First-principles data

Crystal, Space group, Case, Theory, Remark, Result, experiment
Zn4GeSiO8, I-4, -, r2SCAN, -, formation energy -1.99 eV/atom, -
AuMnSi, Cm, -, PBE, -, largest spin moment on one atom 3.430 μB, -
MgGeN2, P3m1, -0.8% biaxial strain in the (0001) plane, PBE+D3, -, computed band gap 0.28 eV, "MgGeN2 (Pna21): band gap 4.28 eV (film, optical transmittance)"
CuFe5Se6, P-3m1, -, SevenNet-l3i5 (machine-learned potential), -, volume 16.2 Å³/atom, -
V2MnCoO7, C2, "+3% [010] uniaxial strain, lateral dimensions fixed", PBEsol, -, mean distance to the nearest neighbour 1.788 Å; shortest distance from O to its first shell of neighbours 1.695 Å; longest distance from O to its first shell of neighbours 2.231 Å, -
ordered Hg0.5Zn0.5S, P63mc, +1.6% strain applied along the [11-20] axis, MACE-MPA-0+D3(BJ) (machine-learned potential), without LO-TO splitting, highest zone-center phonon 325 cm-1, -
ZrSi2, Fddd, -, PBEsol, -, density of states within about 0.2 eV of the Fermi level 0.336 states/eV per atom, -
ordered Zr0.5Ti0.5O2, I-4m2, +0.5% strain applied along the [110] axis, rigid-ion Morse (force field), without LO-TO splitting, highest zone-center phonon 935 cm-1, "unstrained Zr0.5Ti0.5O2 (zirconium titanate, Zr/Ti disordered, Pbcn): highest zone-centre phonon 790 cm⁻¹ (powder, Raman spectroscopy)"
NiAs-type MoN, -, (0001) plane strained biaxially by -2%, PBEsol, -, "density of states within about 0.2 eV of the Fermi level 0.472 states/eV per atom; mean Fermi velocity 7.158 10⁵ m/s; energy relative to the unstrained cell 18.69 meV/atom; mean in-plane stress, positive in tension -16.05 GPa", -
WZ GaAs, -, (0001) plane strained biaxially by -1.5%, PBEsol+D3, -, lowest optical phonon at the zone centre (negative if imaginary) 49.41 cm⁻¹, -
CdSbS2Br, C2/m, -3% strain applied along the [100] axis, r2SCAN, -, computed band gap 1.83 eV, -
ZrZn3Cs2F12, R-3m, -, PBE, -, electron effective mass 0.54 m_e, -
ε-Bi2O3, Pccn, +1% biaxial strain in the (100) plane, CHGNet 0.3.0 (machine-learned potential), -, "energy relative to the unstrained cell 0.480 meV/atom; mean in-plane stress, positive in tension 0.472 GPa", -
Ga4SiO8, C2/m, at 1.5 GPa, r2SCAN, -, electron effective mass 0.32 m_e, -
ZrMoN2, R-3m, -, PBE, -, density of states within about 0.2 eV of the Fermi level 0.551 states/eV per atom; mean Fermi velocity 4.730 10⁵ m/s, -
ordered CoGe0.25Si0.75, R3, (0001) plane strained biaxially by +1%, r2SCAN, -, strain normal to the (0001) plane -0.724 %, -
CdPbCs2Br6, P4/mmm, -, r2SCAN, -, electron effective mass 0.32 m_e, -
PbAgPt, Imma, -, PET-OMAD-S (machine-learned potential), doubtful: it relaxed to a cell whose proportions differ from the given one's by over 8%, volume 19.7 Å³/atom, -
ordered Sn0.25Ge0.125Si0.625, R3m, -, PBEsol, -, formation energy 0.12 eV/atom, -
CuBiF4, R-3m, at 10 GPa, r2SCAN, doubtful, electron effective mass 1.07 m_e, -
hexagonal close-packed Ag, -, (10-10) plane strained biaxially by +1.2%, PBEsol, -, lowest optical phonon at the zone centre (negative if imaginary) 65.63 cm⁻¹, -
ordered In0.5Al0.5N, P3m1, -, revPBE, -, computed smallest direct gap 1.128 eV, "In0.5Al0.5N (alloy, wurtzite, P63mc): optical gap 2.56 eV (film, sputtered on sapphire, degenerate n-type 10^20-10^21 cm-3, Burstein-Moss shifted)"
PbCu2GeS4, I-4, (001) plane strained biaxially by -2.4%, PET-MAD-S 1.6 (machine-learned potential), without LO-TO splitting, highest zone-center phonon 343 cm-1, -
Ru2PtNi2Si10, R3m, -, PET-OMat-S (machine-learned potential), -, elastic constant C44 34.24 GPa; Poisson's ratio (Hill average) 0.398; longitudinal speed of sound in a polycrystal 5.649 km/s; transverse speed of sound in a polycrystal 2.324 km/s; elastic Debye temperature 319.5 K, -